Calculated properties

formula; symmetry; system; method; remark; result; measured
cotunnite (PbCl2); Pnma; -; PBEsol; doubtful: the k-points may have missed a band edge, or a crossing of bands; electron effective mass 0.74 electron masses; -
NaCl-type lithium iodide; -; -2% biaxial strain in the (001) plane; PBEsol; -; theoretical smallest direct gap 4.422 eV; unstrained LiI (Fm-3m): band gap 6.4 eV
α-quartz silicon dioxide; -; -; SevenNet-l3i5 (machine-learned potential); -; "shear modulus (Hill average) 40.72 GPa; Young's modulus (Hill average) 84.68 GPa; elastic constant C11 80.14 GPa; elastic constant C12 -1.43 GPa; elastic constant C13 8.17 GPa; elastic constant C33 87.19 GPa"; shear modulus 44.3 GPa (295 K, Voigt-Reuss-Hill average of measured elastic constants), Young's modulus 76 GPa (quartz, single crystal, whisker, tensile along whisker axis), C11 86.05 GPa (alpha quartz, single crystal), C12 7.04 GPa (quartz, trigonal, single crystal, 298 K), C13 11.9 GPa (α quartz, single crystal), C33 107.2 GPa (α-quartz, 298 K, constant electric field)
HfZr4O10; I4/m; +1.5% biaxial strain in the (100) plane, other dimensions held; r2SCAN; -; theoretical band gap 3.70 eV; -
ordered In0.5Ga0.5N; P-4m2, tetragonal; -; SevenNet-l3i5 (machine-learned potential); without LO-TO splitting; highest zone-center phonon 595 cm⁻¹; -
ordered Ge1.5Si1.5N4; C2, monoclinic; -2% biaxial strain in the (100) plane; MACE-MPA-0+D3(BJ) (machine-learned potential); -; "energy relative to the unstrained cell 7.713 meV/atom; mean in-plane stress, positive in tension -5.737 GPa"; -
sodium lead iodide (NaPbI3); Pm-3m, cubic; -; r2SCAN; -; hole mass (harmonic mean over directions) 0.147 m_e; -
TiNb2N3; C2/m; -1.2% biaxial strain in the (001) plane; r2SCAN+D3(BJ); -; density of states within about 0.4 eV of the Fermi level 0.414 states/eV per atom; -
Sc2NBr3; Ibam, orthorhombic; at 3 GPa; SevenNet-0+D3(BJ) (machine-learned potential); -; volume 19.6 Å³ per atom; -
ordered W0.5Mo0.5O3; Fm-3m, cubic; -2.4% biaxial strain in the (001) plane; r2SCAN; -; "energy relative to the unstrained cell 35.84 meV/atom; mean in-plane stress, positive in tension -18.31 GPa"; -
Na3PAs2I2; Fmm2; -; PET-OMAD-S (machine-learned potential); -; lowest optical phonon at the zone centre (negative if imaginary) 36.47 cm⁻¹; -
platinum nickel germanide (PtNi3Ge4); Cmmm, orthorhombic; -; PBEsol; -; density of states within about 0.2 eV of the Fermi level 0.494 states/eV per atom; -
zinc-blende Si0.5Ge0.5; -; -; PBE; -; "shear modulus (Hill average) 55.28 GPa; Young's modulus (Hill average) 133.0 GPa; elastic constant C11 130.3 GPa; elastic constant C12 46.75 GPa; elastic constant C44 66.70 GPa"; -
Fe2CoPd; P4/mmm; -; PBEsol; -; lowest optical phonon at the zone centre (negative if imaginary) 148.3 cm⁻¹; -
CsGeI2Br; Pmmm, orthorhombic; +2% biaxial strain in the (001) plane, other dimensions held; PBEsol; without LO-TO splitting; highest zone-center phonon 138 cm⁻¹; -
scandium thiophosphate; I-4, tetragonal; -; PBEsol; without LO-TO splitting; highest zone-center phonon 540 cm⁻¹; -